intermetallic Zr2In(001) (space group #12), 13.8 Å thick layer / HSE03 (remark: doubtful: it includes the strain energy of another functional's geometry) / surface energy per unit area: 1.53 J m⁻²
MnSeF (space group #156), 2D form, 3-layer / rVV10 / cleaving energy: 0.36 J m⁻²
tantalum titanium carbide Ta2Ti3C5 (space group #71), (001) face, 7.7 Å thick layer / r2SCAN / electronic DOS in a window of about ±0.2 eV centered on the Fermi energy: 0.335 states/eV per atom
intermetallic MnFe4Co3 (space group #166) / r²SCAN+rVV10 / electronic DOS in a window of about ±0.4 eV centered on the Fermi energy: 0.455 states/eV per atom / spin polarization around the Fermi energy: -24.75 % / largest local spin magnetic moment μ_spin: 3.181 μB
intermetallic TaV5Rh2 (space group #115), neutral antisite Rh on the vanadium sublattice (site 1 of 2), 32-atom cell, μi = μi(pure element) / PBEsol / energy of formation: -0.17 eV
CdZn2Se3 (space group Cc) / r2SCAN / calculated band gap: 1.51 eV
mercury zinc sulfide Hg3Zn5S8 (space group #6), neutral S vacancy (site 7 of 8), 32-atom cell, μi = μi(pure element) / LDA (remark: doubtful: it includes the strain energy of another functional's geometry) / energy of formation: 2.74 eV
low-temperature CrI3 / rVV10 / unit-cell edge length a: 6.949 angstrom / cell length c: 19.74 angstrom / theoretical density: 5.223 g/cm^3 / mean NN distance: 2.757 angstrom / average interlayer distance d: 6.579 angstrom; vs measured: a = 6.867, c = 19.807 Å (diffraction); CrI3 (hexagonal): density 5.32 g/cm³
intermetallic La2Ag3CuAl4 (space group #21), substitutional Ba impurity at the La site, substituted fraction x = 1/6 / PBEsol / energy of substitution: 0.98 eV
Zr4SnPN2(11-20) (space group #187), 8.3 Å thick layer / r2SCAN / electronic DOS in a window of about ±0.2 eV centered on the Fermi energy: 0.496 states/eV per atom
CV2, (110) film, about 7 Å thick, with Ti for the outermost V / r2SCAN / calculated band gap: 0.00 eV
intermetallic TiRh3(111) (space group #221), 8.8 Å thick layer / LDA / electronic DOS in a window of about ±0.2 eV centered on the Fermi energy: 1.038 states/eV per atom
zirconium germanide Zr2Ge (space group #139), (100) face, 7.8 Å thick layer / r2SCAN / mean NN distance: 2.794 angstrom / height difference between the highest and lowest nuclei in the film: 6.471 angstrom / minimum distance between any two atoms: 2.720 angstrom
lanthanum scandium iron oxide LaScFe2O6 (space group #146), neutral La vacancy, 40-atom cell, μi = μi(pure element) / AM05 (remark: doubtful: it includes the strain energy of another functional's geometry) / energy of formation: 7.93 eV
YNbSi (space group I4/mmm) / PBEsol / E_f: -0.66 eV per atom
yttrium gold copper silicide YAuCuSi2 (space group #119), (100) face, 12.1 Å thick layer / r²SCAN+SOC (remark: doubtful: it includes the strain energy of another functional's geometry) / surface energy per unit area: 1.50 J m⁻²
In5Ga3Se4S4 (space group #1), substitutional I impurity at the Se site (site 2 of 4), substituted fraction x = 1/8 / SevenNet-0 (machine-learned potential) (remark: doubtful: it includes the strain energy of another functional's geometry) / energy of substitution: 0.35 eV
intermetallic TaNb4(001) (space group #87), 9.8 Å thick layer / HSE12s / electronic DOS in a window of about ±0.2 eV centered on the Fermi energy: 0.723 states/eV per atom
intermetallic Fe4Co(010) (space group #69), 7.9 Å thick layer / HSEsol (remark: doubtful: it includes the strain energy of another functional's geometry) / surface energy per unit area: 2.57 J m⁻²
chromium vanadium sulfide CrV2S4 (space group #2), substitutional I impurity at the S site (5-fold site), substituted fraction x = 1/16 / PBEsol+DMFT / largest paramagnetic-state d-shell local moment at long times: 2.795 μB / maximum instantaneous local moment of a d shell: 3.161 μB
magnesium cadmium zinc oxide MgCd2ZnO4 (space group #8), neutral Cd vacancy (site 4 of 4), 32-atom cell, μi = μi(pure element) / r²SCAN+D3(BJ) (remark: doubtful: it includes the strain energy of another functional's geometry) / energy of formation: 5.58 eV
Sc3TeSe (space group #11) / r2SCAN / electronic DOS in a window of about ±0.2 eV centered on the Fermi energy: 0.793 states/eV per atom
NbGa (space group I41/amd), (001) surface, 14.8 Å film / r²SCAN+SOC / electronic DOS in a window of about ±0.2 eV centered on the Fermi energy: 0.613 states/eV per atom
vanadium oxide V2O5 (space group #43) / PBEsol+DMFT / largest paramagnetic-state d-shell local moment at long times: 0.049 μB / maximum instantaneous local moment of a d shell: 1.471 μB